GaRuBa₂O₆ (space group Fm3̄m, No. 225) by HSE06 hybrid DFT (remark: not the ground state) -> net magnetic moment μ 0.30 Bohr magnetons per atom
LuHf2Ir3Co3In3 (space group Imm2) by DFT (PBEsol) (remark: not the ground state) -> net magnetic moment μ 0.18 Bohr magnetons per atom
CuFeC₅N₆O (space group I4mm, No. 107), -2.4% biaxial strain in the (001) plane by DFT (PBEsol) -> net magnetic moment μ 0.07 Bohr magnetons per atom
CoV (space group Pm3̄m, No. 221), on the lattice of VRu by LAK -> net magnetic moment μ 1.00 Bohr magnetons per atom
Mn5Hg3S8 (space group P3m1) by TPSS (remark: not the ground state) -> net magnetic moment μ 1.56 Bohr magnetons per atom
Co₃Ru₂ (space group C2/m, No. 12) by r2SCAN meta-GGA -> net magnetic moment μ 1.25 Bohr magnetons per atom
EuC₂ (space group I4/mmm, No. 139) by HSE12s -> net magnetic moment μ 2.33 Bohr magnetons per atom; vs measured: EuC2 (C2/c): saturation moment per atom 2.233 μB (ceramic, 2.5 K, vibrating sample magnetometry up to 14 T)
ordered SrPdMnSi₁.₅Ge₀.₅ (space group C2, No. 5) by optB86b-vdW -> net magnetic moment μ 0.55 Bohr magnetons per atom
CuAgTi (space group I4mm, No. 107) by HSE06 hybrid DFT -> net magnetic moment μ 0.21 Bohr magnetons per atom
O (space group P4₂/mnm, No. 136), at 3 GPa by r2SCAN+D3(BJ) -> net magnetic moment μ 1.00 Bohr magnetons per atom
PtVS₃Te (space group P3m1, No. 156) by rVV10 -> net magnetic moment μ 0.19 Bohr magnetons per atom
Mn3ZnS2Te2 (space group Pm), +1.2% shear strain between [001] and [010] by DFT (PBEsol) -> net magnetic moment μ 0.00 Bohr magnetons per atom
PdCo₄ (space group Immm, No. 71) by DFT (PBEsol) -> net magnetic moment μ 1.42 Bohr magnetons per atom
Fe₂Sr₂OS₂F₂ (space group I4/mmm, No. 139) by TM -> net magnetic moment μ 0.84 Bohr magnetons per atom
Ni₂Pt₂Fe (space group C2/m, No. 12) by r2SCAN meta-GGA -> net magnetic moment μ 0.97 Bohr magnetons per atom
PtRh₂ErB (space group P4/mmm, No. 123) by PBEsol+SOC -> net magnetic moment μ 0.54 Bohr magnetons per atom
Ni2GeO4 (space group Fd-3m), -1% biaxial strain in the (001) plane by r2SCAN meta-GGA -> net magnetic moment μ 0.57 Bohr magnetons per atom
VHf₄S₆Se₄ (space group P3m1, No. 156) by r2SCAN+D3(BJ) -> net magnetic moment μ 0.07 Bohr magnetons per atom
Pt₉NiMn₂ (space group P3̄m1, No. 164), +2.4% biaxial strain in the (0001) plane by v2-sregTM -> net magnetic moment μ 0.83 Bohr magnetons per atom
AlB2-type CrB₂, +2.25% biaxial strain in the (11-20) plane, other dimensions held by DFT (PBEsol) -> net magnetic moment μ 0.29 Bohr magnetons per atom
CuAl₂Co (space group P4/mmm, No. 123) by HSE06 hybrid DFT -> net magnetic moment μ 0.26 Bohr magnetons per atom
CeTeH (space group P6₃/mmc, No. 194) by DFT-LDA -> net magnetic moment μ 0.33 Bohr magnetons per atom
Au₃Cr (space group Pm3̄m, No. 221) by DFT-LDA -> net magnetic moment μ 1.11 Bohr magnetons per atom
SnMn₃Sc₂ (space group C2/m, No. 12) by r2SCAN+rVV10 -> net magnetic moment μ 1.70 Bohr magnetons per atom